Task: estimate the PET-OMat-S (machine-learned potential) result for MnFe4Co3 in Pm (-1.5% uniaxial strain along [001]).
Answer: cell volume per atom 11.4 Å3/atom

Q: What does GFN1-xTB (tight binding) give for C in Fd-3m (+2% biaxial strain in the (110) plane)?
A: The cell volume per atom is 5.8 Å3/atom.
In the lab, unstrained C (Fd-3m) shows a volume of 5.67 Å³/atom (303 K, diffraction).

Q: What does SevenNet-0 (machine-learned potential) give for Al3P2As in No. 156 (+0.75% [0001] uniaxial strain)?
A: The cell volume per atom is 21.7 Å3/atom.

Q: What does CHGNet 0.3.0 (machine-learned potential) give for SnGeSe2 in R-3m (+1.2% biaxial strain in the (0001) plane)?
A: The cell volume per atom is 25.2 Å3/atom.

Q: What does DFT (PBEsol) give for TiSi6C7 in R3m (-1.5% uniaxial strain along [0001])?
A: The cell volume per atom is 10.6 Å3/atom.

Q: What does DFT (PBE) give for EuCo2Si2 in I4/mmm?
A: The cell volume per atom is 15.4 Å3/atom.

Task: estimate the PBE+D3(BJ) result for SrSnO3 in No. 74.
Answer: cell volume per atom 13.8 Å3/atom
In the lab, SrSnO3 (Pnma) shows a volume of 13.13 Å³/atom (diffraction).

Task: estimate the r2SCAN meta-GGA result for PbGeO3 in No. 221.
Answer: cell volume per atom 11.3 Å3/atom
Measurements on PbGeO3 (R-3) find a volume of 17.08 Å³/atom (293 K, diffraction).

Q: What does DFT (PBEsol) give for ordered W0.5Mo0.5N in No. 26 (biaxial ε∥ = +1.5%, (100) plane)?
A: The cell volume per atom is 10.1 Å3/atom.

Q: What does EAM (force field) give for TaW in No. 10 (-0.5% [100] uniaxial strain)?
A: The cell volume per atom is 16.8 Å3/atom.

Q: What does PET-OMAD-S (machine-learned potential) give for VN in No. 225 (pressure: 10 GPa)?
A: The cell volume per atom is 8.2 Å3/atom.
When VN (Fm-3m) at ambient pressure is measured, the volume is 8.77 Å³/atom (diffraction).

Q: What does GFN1-xTB (tight binding) give for wurtzite InAs (biaxial ε∥ = -0.5%, (11-20) plane)?
A: The cell volume per atom is 28.0 Å3/atom.
In the lab, unstrained InAs (F-43m) shows a volume of 27.79 Å³/atom (diffraction).

Q: What does PBE+D3(BJ) give for Cu6STe5 in No. 25?
A: The cell volume per atom is 20.4 Å3/atom.

Q: What does PET-OMAD-S (machine-learned potential) give for Sr2AlNbO6 in No. 123?
A: The cell volume per atom is 11.9 Å3/atom.

Task: estimate the r2SCAN meta-GGA result for ordered PtSe0.5Te1.5 in No. 6.
Answer: cell volume per atom 25.2 Å3/atom

Q: What does EAM (force field) give for AgCu2Al in No. 160?
A: The cell volume per atom is 14.6 Å3/atom.

Task: estimate the DFT (PBEsol) result for SrCaCo2O5 in Pmmm.
Answer: cell volume per atom 11.5 Å3/atom

Q: What does PET-OMat-S (machine-learned potential) give for TiNbCu4 in No. 38?
A: The cell volume per atom is 13.8 Å3/atom.

Q: What does PBE+D3(BJ) give for ordered Cd0.5Hg0.5Te in No. 115?
A: The cell volume per atom is 35.4 Å3/atom.

Q: What does rev-vdW-DF2 give for B6N5As in No. 155?
A: The cell volume per atom is 10.6 Å3/atom.

Task: estimate the SevenNet-0 (machine-learned potential) result for FeZn3C4 in No. 71 (pressure: 8 GPa) (remark: doubtful: it relaxed to a cell whose proportions differ from the given one's by over 8%).
Answer: cell volume per atom 9.4 Å3/atom

Task: estimate the DFT (PBEsol) result for MgNiPBr in No. 25.
Answer: cell volume per atom 21.5 Å3/atom

Q: What does DFT (PBEsol) give for AgTaP2 in No. 166 (pressure: 5 GPa)?
A: The cell volume per atom is 15.8 Å3/atom.

Q: What does PET-OMat-S (machine-learned potential) give for LaFeO3 in Pnma (+1.5% biaxial strain in the (010) plane)?
A: The cell volume per atom is 12.8 Å3/atom.
Experimentally, unstrained LaFeO3 (Pnma) has a volume of 12.11 Å³/atom (diffraction).